Simulation summary

Q: What does r²SCAN give for ordered Zr0.5Ti0.5N in P2/m, No. 10 ([001] axis strained uniaxially by +2.4%)?
A: The volume is 10.9 Å³ per atom.

Task: estimate the GFN1-xTB (tight binding) result for 2H-tungsten diselenide in P63/mmc, No. 194 (at 0.5 gigapascals).
Answer: volume 18.7 Å³ per atom
When WSe2 (P63/mmc) at ambient pressure is measured, the volume is 20.26 Å³/atom (diffraction).

Q: What does SevenNet-0 (machine-learned potential) give for ordered Sc0.5In0.5N in P4/mmm, No. 123 (at 6 gigapascals)?
A: The volume is 11.9 Å³ per atom.

Task: estimate the rigid-ion Morse (force field) result for ScAlO3 in C2/m (-2.25% biaxial strain in the (001) plane).
Answer: volume 10.1 Å³ per atom
In experiments on unstrained ScAlO3 (Pnma), the volume is 9.30 Å³/atom (diffraction).

Task: estimate the r²SCAN result for B2 YRh in Pm-3m (at 2 GPa).
Answer: volume 19.6 Å³ per atom
In the lab, YRh (Pm-3m) at ambient pressure shows a volume of 19.77 Å³/atom (diffraction).

Task: estimate the BLYP result for WC-type molybdenum mononitride.
Answer: volume 10.7 Å³ per atom
Measurements on MoN (P63mc) find a volume of 10.01 Å³/atom (diffraction).

Q: What does PET-OMat-S (machine-learned potential) give for Mg5Co9Sb7 in P-6?
A: The volume is 17.1 Å³ per atom.

Q: What does GGA-PBE give for intermetallic AgAu2 in Cmcm, No. 63?
A: The volume is 17.9 Å³ per atom.